First-principles data

GdB6 (Pm-3m) | HSE06 | calculated electronic band gap 0.00 eV
TiPtSi (F-43m), +3% biaxial strain in the (110) plane, other dimensions held | PBEsol | calculated electronic band gap 0.72 eV
V4GaSn (P4/mmm), on the lattice of V4GaGe | HSE06 | calculated electronic band gap 0.00 eV
MgCd$_{5}$Se$_{2}$Te$_{4}$ (No. 156) | r2SCAN+D4 | calculated electronic band gap 0.93 eV
V$_{2}$MoO$_{8}$ (No. 35) | HSE06 | calculated electronic band gap 2.19 eV
Ba$_{2}$GaNbO$_{6}$ (No. 225), under biaxial strain of +1.5% in the (111) plane | HSE06 | calculated electronic band gap 4.67 eV
periclase (MgO), uniaxial [111] strain of +1.5%, laterally clamped | HSE06 | calculated electronic band gap 6.36 eV [observed: unstrained MgO (rock salt, Fm-3m): band gap 7.7 eV]
Ti$_{2}$CoAl$_{3}$ (No. 166), P = 8 GPa | MS-PBEl | calculated electronic band gap 0.00 eV
SrGaPO (No. 156) | B1WC | calculated electronic band gap 2.67 eV
AuCuGa$_{2}$O$_{4}$ (No. 187), P = 16 GPa | HSE06 | calculated electronic band gap 1.63 eV
RbNaMg$_{2}$P$_{2}$ (No. 99), same cell size and shape as KNaMg$_{2}$P$_{2}$ | CAM-B3LYP | calculated electronic band gap 4.89 eV
RbYSe$_{2}$ (No. 166), same cell size and shape as RbScSe$_{2}$ | LDA (VWN) | calculated electronic band gap 1.43 eV
Sr$_{2}$BaAl (No. 99), same cell size and shape as Sr$_{2}$CaAl | HSE06 | calculated electronic band gap 0.00 eV
Hf2SSe3 (P-1) | TASK | calculated electronic band gap 1.41 eV [observed: Hf2SSe3 (alloy, P-3m1): band gap 1.35 eV (300 K, optical absorption edge)]
AuInSb$_{2}$ (No. 123) | HSE06 | calculated electronic band gap 0.00 eV
ZrVS$_{4}$ (No. 8), same cell size and shape as ZrMoS$_{4}$ | HSE06+D3(BJ) | calculated electronic band gap 0.00 eV
Sr4GeSe5 (I4), on the lattice of Ca4GeSe5 | vdW-DF2 | calculated electronic band gap 2.24 eV
Y$_{3}$MoRu$_{4}$ (No. 123) | HSE06 | calculated electronic band gap 0.00 eV
CaGeTe$_{2}$ (No. 166) | LDA | calculated electronic band gap 1.50 eV
Ti$_{4}$NbCo (No. 123) | HSEsol | calculated electronic band gap 0.00 eV
SrCa2SSe2 (Immm), -3.6% biaxial strain in the (001) plane | GW (G₀W₀@r2SCAN) | calculated electronic band gap 3.41 eV
CaAu$_{2}$GeS$_{4}$ (No. 23) | DD-r2SCANH | calculated electronic band gap 2.41 eV
BaSrPdGa (No. 160), P = 6 GPa | r2SCAN+rVV10 | calculated electronic band gap 0.00 eV
K$_{3}$In$_{2}$Cl$_{5}$ (No. 139), same cell size and shape as K$_{3}$In$_{2}$Br$_{5}$ | LDA | calculated electronic band gap 2.28 eV